Simulation summary

GGA-PBEsol predicts that Al2TaC3 (P-3m1) (+2% biaxial strain in the (10-10) plane) has a unit-cell parameter c of 7.646 Å, a calculated density of 7.176 g/cm^3, a mean distance to the closest neighbouring atom of 2.156 Å, a shortest Al–neighbor distance in the first coordination shell of 2.143 Å, a longest Al–X distance (X = first-shell neighbor) of 2.235 Å and a relative change in the (10-10) interplanar spacing of -1.269 %.
r²SCAN gives CuMoTi (P4/nmm) (-1.5% biaxial strain in the (100) plane) a unit-cell parameter c of 8.696 Å, a calculated density of 8.075 g/cm^3, a mean distance to the closest neighbouring atom of 2.611 Å, a shortest Ti–neighbor distance in the first coordination shell of 2.613 Å, a longest Ti–X distance (X = first-shell neighbor) of 2.724 Å and a relative change in the (100) interplanar spacing of 1.234 %.
HSE predicts that HgCaO<sub>2</sub> (R-3m) (+1.5% uniaxial strain along [11-20]) has a unit-cell parameter c of 18.73 Å, a calculated density of 6.367 g/cm^3, a mean distance to the closest neighbouring atom of 2.075 Å, a shortest Ca–neighbor distance in the first coordination shell of 2.378 Å, a longest Ca–X distance (X = first-shell neighbor) of 2.392 Å and an average strain perpendicular to the loading direction of -0.323 %.
r²SCAN predicts that CaGeF6 (R-3) has a unit-cell parameter c of 14.17 Å, a calculated density of 3.284 g/cm^3, a mean distance to the closest neighbouring atom of 1.857 Å and a minimum Ca–neighbor distance d<sub>min</sub> of 2.259 Å. In the lab, it shows a = 5.41, c = 13.983 Å (powder X-ray diffraction).